1. Zn2PI [R3m]: PBE+D3(BJ) bulk elastic modulus 35 GPa
2. (010)-oriented InAlB2Sb4 surface [Cm, monoclinic], d_slab = 10.1 Å: PBEsol surface energy γ 0.38 J/m^2
3. InGa4P3As2 [R3m], (11-20) surface, 6.0 Å film: rev-vdW-DF2 electron affinity (EA) 4.76 eV
4. (11-20)-oriented InAlO3 surface [R3c, rhombohedral], d_slab = 7.7 Å: revPBE+D3(BJ) (remark: doubtful: it includes the strain energy of another functional's geometry) surface energy γ 1.77 J/m^2
5. (001)-oriented CrB-type ZrPt surface, d_slab = 10.7 Å: PBEsol surface energy γ 2.13 J/m^2
6. (11-20)-oriented Li2NbBiO6 surface [R-3, rhombohedral], d_slab = 5.2 Å: PBEsol mean nearest-neighbor separation 1.940 angstrom, extent of the slab's atomic coordinates along the surface normal 4.718 angstrom, shortest interatomic distance 1.762 angstrom
7. Rb2ZnNiCl6 [P-3m1, trigonal]: r2SCAN maximum local spin moment 1.594 μB
8. VSn3S8 [P-3m1, trigonal], 2D sheet, thickness of 2 layers: PBE+D3(BJ) (remark: doubtful: the cells may differ in a second way, such as a distortion that only some of them made, so their differences needn't come from the stated change) work function 6.05 eV
9. BiAlS3 [P3m1], sheet, 1 layer: PBE+D4 (remark: doubtful) ionization potential (IP) 5.09 eV
10. FePt2Hg [P4/mmm, tetragonal]: PBE a-axis length 2.879 angstrom, length of lattice vector c 7.771 angstrom, density ρ 16.67 g/cm³, mean nearest-neighbor separation 2.707 angstrom, shortest interatomic distance 2.649 angstrom
11. Zr2O2STe [P21]: LDA shortest interatomic distance 2.080 angstrom
12. GeSSe, neutral Se vacancy in a sheet, 36-atom cell: r2SCAN (remark: doubtful) work function 5.07 eV
13. Cs2SrPbF6 [Fm-3m]: PBE formation energy -2.95 eV per atom
14. CsRbSnI6 [F-43m, cubic], Te dopant on an I site (Te_I), 4.17% Te-doped: PBEsol (remark: doubtful: the moment doesn't fit the electron count, so bands are partly filled on this k-mesh) net spin magnetisation per cell 1.248 μB, maximum local spin moment 0.452 μB
15. Cu3Sn [P6_3/mmc, hexagonal]: PBEsol DOS within ~0.2 eV of E_F 0.265 states/eV per atom
16. monoclinic ZrO2 [P2_1/c, monoclinic]: PBEsol computed minimum vertical band gap 3.632 eV; vs experiment: smallest direct gap = 5.3 eV (monoclinic, electron energy loss spectroscopy)
17. Na2SeO4 [Fddd, orthorhombic], neutral Se vacancy (V_Se), supercell size: 28 atoms: PBEsol net spin magnetisation per cell 6 μB, maximum local spin moment 1.226 μB
18. ZnSiSb2 [R3m], Ga substituting for Zn, 1 in 7: PBE+D3(BJ) DOS within ~0.4 eV of E_F 0.231 states/eV per atom
19. TaW [P2/m, monoclinic]: PBE shortest interatomic distance 2.713 angstrom
20. MgCdCl4 [C2/m], sheet, 2 layers: r²SCAN+rVV10 electron affinity (EA) 3.52 eV
21. Al3InP2As2 [Fmm2, orthorhombic]: PBEsol electron effective mass 0.31 m₀
22. Pb2SnS2Se [P3m1, trigonal], neutral Pb vacancy (V_Pb) (next to 3 S and 3 Se), supercell size: 24 atoms: HSE06@PBE computed largest gap near E_F 0.756 eV, computed E_LUMO − E_HOMO 0.756 eV
23. hexagonal WC [P-6m2], neutral W vacancy, under +0.5% of biaxial strain in the (0001) plane, 36-atom cell, W-rich: PBE E_form 6.31 eV
24. PbSi3C3Sn [P3m1, trigonal], 2D sheet, 1-layer slab: rev-vdW-DF2 mean nearest-neighbor separation 2.062 angstrom, thickness d from the bottommost to the topmost atom 10.68 angstrom, a-axis length 3.139 angstrom
25. chalcopyrite CdGeAs2 [I-42d], (110) surface, 16.8 Å film: PW91 electron affinity (EA) 4.31 eV
26. Ti7C3N4 [R3m, rhombohedral], S dopant on a N site (S_N) (site 3 of 4), 25% S-doped: LDA DOS within ~0.4 eV of E_F 0.380 states/eV per atom
27. (001)-oriented NbW2Si6 surface [Fmmm, orthorhombic], d_slab = 13.7 Å: PET-OMAD-S (machine-learned potential) surface energy γ 2.26 J/m^2
28. Al2PAs [R3m, rhombohedral], Ge dopant on an Al site (Ge_Al) (next to 3 As and 1 P), biaxial ε_∥ = +0.5% in (0001) ({111} in cubic indices), 1/14 substitution: LDA (remark: doubtful: it includes the strain energy of another functional's geometry) energy of substitution 1.89 eV
29. In2GaAlSb4 [P1], neutral Al vacancy, 32-atom cell, from the pure elements: rev-vdW-DF2 (remark: doubtful: it includes the strain energy of another functional's geometry) E_form 2.05 eV
30. rh-In2O3: HSE06@PBE computed minimum vertical band gap 2.466 eV; vs experiment: In2O3 (cubic, Ia-3): band gap = 2.8 eV
31. NbWS2Se2 [Cm]: PBE (remark: doubtful: it includes the strain energy of another functional's geometry) formation energy -0.80 eV per atom
32. (100)-oriented HfSnO4 surface [Cmmm, orthorhombic], d_slab = 13.6 Å: MACE-MPA-0 (machine-learned potential) surface energy γ 0.87 J/m^2